DFT results

According to HSE, Cs₂Cd₂Te₃ (#15) has a computed min. direct gap of 2.09 eV.

According to HSE, HfGe₂N₄ (#164) has a computed min. direct gap of 2.61 eV.

According to HSE, NaPbBiSe₃ (#44) has a computed min. direct gap of 0.68 eV.

At the HSE level, Cd₄Mn₈Se₃S₉ (#115) shows a computed min. direct gap of 2.06 eV.

According to HSE, Zn4Te3Se (P-43m) has a computed min. direct gap of 2.08 eV.

According to HSE, Ra2YBiO6 (Fm-3m) has a computed min. direct gap of 3.57 eV.

According to HSE, Ba₄P₆N₁₂S (#217) has a computed min. direct gap of 4.75 eV.

At the HSE level, MgSnN2 (Pbam) shows a computed min. direct gap of 2.13 eV, a volumetric mass density of 5.08 g/cc and an energy relative to competing phases of 17 meV per atom. In the lab, MgSnN2 (alloy, Fm-3m) shows a band gap of 2.3 eV.

According to HSE, Hf₃TiO₂N₄ (#73) has a computed min. direct gap of 2.76 eV, a computed fundamental gap including spin–orbit effects of 2.66 eV, a volumetric mass density of 9.23 g/cc and an energy relative to competing phases of 98 meV per atom.

According to HSE, YRhB₂O₆ (#15) has a computed min. direct gap of 3.99 eV.

According to r²SCAN, Li6MoO6 (R-3) has a computed min. direct gap of 3.10 eV.

According to HSE, Cs₈In₂₇Sb₁₉ (#146) has a computed min. direct gap of 0.55 eV.

At the HSE06+D3 level, Na₄Pb₂Sb₂IBr (#160) shows a computed min. direct gap of 1.11 eV, a volumetric mass density of 5.40 g/cc and an energy relative to competing phases of 70 meV per atom.

According to HSE, Ag₃SnGe₃SiP₆ (#8) has a computed min. direct gap of 0.72 eV.

At the HSE level, Ta₂O₃Br₃ (#123) shows a computed min. direct gap of 1.75 eV and a volumetric mass density of 4.49 g/cc.

At the r2SCANh level, ZnAlON (I41md) shows a computed min. direct gap of 4.33 eV, a volumetric mass density of 5.58 g/cc and an energy relative to competing phases of 201 meV per atom.

According to HSE, Ca₄CoHf₅Ti₅SbO₂₈ (#1) has a computed min. direct gap of 4.35 eV and a computed fundamental gap including spin–orbit effects of 4.31 eV.

At the HSE level, Pb₂CdS₃ (#164) shows a computed min. direct gap of 1.33 eV.

At the r2SCAN+U level, CrNbO₄ (#109) shows a computed min. direct gap of 2.30 eV. In the lab, CrNbO4 (alloy, P42/mnm) shows a band gap of 2.39 eV (UV-vis diffuse reflectance).

At the HSE06+D3 level, RuOCl2 (Immm) shows a computed min. direct gap of 2.09 eV, a volumetric mass density of 4.32 g/cc and an energy relative to competing phases of -27 meV per atom.

At the HSE level, Bi₁₂SnO₂₀ (#197) shows a computed min. direct gap of 4.04 eV, a volumetric mass density of 9.00 g/cc and an energy relative to competing phases of 23 meV per atom.

According to HSEsol, Li₂Ti₃Pd₂AuIn₃ (#44) has a computed min. direct gap of 0.79 eV, a computed fundamental gap including spin–orbit effects of 0.80 eV, a volumetric mass density of 8.29 g/cc and an energy relative to competing phases of 26 meV per atom.

According to HSE, ZnReN₃ (#161) has a computed min. direct gap of 2.30 eV.

According to HSE, MgZn4O5 (Cmc21) has a computed min. direct gap of 3.01 eV. In the lab, Zn0.8Mg0.2O (alloy, Fm-3m) shows a smallest direct gap of 4.73 eV (film, abstract says band gap).